Simulation summary

At the HSE06 level, a (11$\bar{2}$0)-oriented ScPbIO$_6$ surface (space group No. 149) (8.1 Å thick) shows a theoretical smallest valence-to-conduction band gap at the same k-point of 3.365 eV.

At the HSE06 level, a (0 1 0)-oriented CsAsH surface (space group No. 12) (5.6 Å thick) shows a theoretical smallest valence-to-conduction band gap at the same k-point of 1.250 eV.

At the LDA level, a (1 0 0)-oriented KGeNO surface (space group No. 29) (14.4 Å thick) shows a theoretical smallest valence-to-conduction band gap at the same k-point of 2.287 eV.

At the HSEsol level, the (11-20) surface of ScInS2 (space group P63/mmc) (7.3 Å film) shows a theoretical smallest valence-to-conduction band gap at the same k-point of 2.035 eV.

According to HSEsol, a (1 0 0)-oriented MgAg$_2$SiS$_4$ surface (space group No. 121) (8.2 Å thick) has a theoretical smallest valence-to-conduction band gap at the same k-point of 1.660 eV.

According to HISS, a 2D form of Sn$_2$HfF$_8$ (space group No. 12) (2L) has a theoretical smallest valence-to-conduction band gap at the same k-point of 6.062 eV.

At the HSE06 level, a (11$\bar{2}$0)-oriented CdAl$_4$As$_4$Se surface (space group No. 160) (6.1 Å thick) shows a theoretical smallest valence-to-conduction band gap at the same k-point of 1.138 eV.

At the HISS+SOC level, a (11$\bar{2}$0)-oriented cesium tribromide surface (space group No. 166) (9.6 Å thick) shows a theoretical smallest valence-to-conduction band gap at the same k-point of 3.427 eV.

According to LDA, a (0 1 0)-oriented Cs$_2$TiF$_4$Cl$_2$ surface (space group No. 12) (10.3 Å thick) has a theoretical smallest valence-to-conduction band gap at the same k-point of 3.048 eV.

At the HISS+SOC level, a (0 0 1)-oriented SrScAgTe$_3$ surface (space group No. 11) (9.5 Å thick) shows a theoretical smallest valence-to-conduction band gap at the same k-point of 1.889 eV.

At the HSE06 level, Li2S (space group Pnma) shows a theoretical smallest valence-to-conduction band gap at the same k-point of 5.175 eV.

At the GW (G0W0 from PBEsol) level, the (110) surface of zinc-blende InP (space group F-43m) (6.2 Å film) shows a theoretical smallest valence-to-conduction band gap at the same k-point of 2.071 eV. Experiment gives bulk InP (F-43m) a band gap of 1.42 eV (Varshni fit to 0 K).

At the HSE06+D3(BJ) level, ordered Hf$_{0.5}$Zr$_{0.5}$SSe (space group No. 6) shows a theoretical smallest valence-to-conduction band gap at the same k-point of 1.485 eV and a reciprocal of the direction-averaged inverse hole effective mass of 0.323 m_0.

According to HSEsol, RbSrSb (space group No. 129) has a theoretical smallest valence-to-conduction band gap at the same k-point of 1.764 eV.

According to HSE06, the (110) surface of Ga2GeS (space group I-42d) (11.9 Å film) has a theoretical smallest valence-to-conduction band gap at the same k-point of 1.629 eV.

According to r2SCAN, InGaN2 (space group Pmc21) has a theoretical smallest valence-to-conduction band gap at the same k-point of 0.829 eV. In the lab, In0.5Ga0.5N (alloy, wurtzite, P63mc) shows a band gap of 1.75 eV (film, 295 K, optical absorption).

At the sX-LDA level, a (1 1 0)-oriented barium polonide surface (space group No. 225) (7.5 Å thick) shows a theoretical smallest valence-to-conduction band gap at the same k-point of 0.807 eV.

At the HISS level, a 2D form of SnGeSe$_3$ (space group No. 14) (1 monolayer) shows a theoretical smallest valence-to-conduction band gap at the same k-point of 2.495 eV and a reciprocal of the direction-averaged inverse hole effective mass of 1.993 m_0.

At the r2SCAN+D3(BJ) level, a (1 0 0)-oriented Sr$_2$HgAsSb surface (space group No. 36) (6.9 Å thick) shows a theoretical smallest valence-to-conduction band gap at the same k-point of 1.218 eV.

At the HISS level, a (1 0 0)-oriented BaAl$_2$Te$_4$ surface (space group No. 125) (4.2 Å thick) shows a theoretical smallest valence-to-conduction band gap at the same k-point of 3.185 eV.

At the HSE06 level, a (1 0 0)-oriented ordered Cd$_{0.2}$Hg$_{0.8}$S$_{0.4}$Se$_{0.6}$ surface (space group No. 44) (8.5 Å thick) shows a theoretical smallest valence-to-conduction band gap at the same k-point of 1.441 eV.

At the N12-SX level, a 2D form of tellurium trioxide (space group No. 12) (2L) shows a theoretical smallest valence-to-conduction band gap at the same k-point of 4.720 eV and a reciprocal of the direction-averaged inverse hole effective mass of 4.708 m_0.

At the r2SCAN+rVV10 level, a 2D form of PbClI (space group No. 156) (1 monolayer) shows a theoretical smallest valence-to-conduction band gap at the same k-point of 3.541 eV.

According to HSE03, a (0 0 1)-oriented BaCaSn surface (space group No. 62) (14.3 Å thick) has a theoretical smallest valence-to-conduction band gap at the same k-point of 0.585 eV.